compound	symmetry	system	theory	ionization energy [eV]	experiment
33R-SiC	-	(11$\bar{2}$0) slab, SiC termination above SiC, from the bulk band edges	HSE06	6.47	SiC (phase not stated): ionisation energy = 6.46 eV (p-type; sum of electron affinity and band gap)
rock-salt RbF	Fm-3m	(100) surface, ending in RbF over RbF, from the bulk band edges	r²SCAN	6.17	-
Ru2SeS3	P21	(010) surface, ending in SeS over 2 Ru, from the bulk band edges	r²SCAN	5.35	-
Sb2O(SO4)2	P41212	(001) surface, ending in O over SbO, from the bulk band edges	r²SCAN	7.15	-
Al$_{2}$Te$_{2}$Se	Imm2	(110) slab, Te termination above Al, from the bulk band edges	HSE06	6.27	-
VSiO$_{3}$	C2/c	(110) slab, O termination above V, from the bulk band edges	r2SCAN+U	4.31	-
GaAlSb2	P-4m2	(112) surface, ending in GaAlSb2 over GaAlSb2, from the bulk band edges	r2SCAN+rVV10	4.86	-
orthorhombic Ta$_{3}$N$_{5}$	-	(100) slab, Ta$_{3}$N$_{5}$ termination above Ta$_{3}$N$_{5}$, from the bulk band edges	HSE06	6.07	Ta3N5 (orthorhombic, Cmcm): ionisation energy = 6.2 eV (nanostructure, UPS)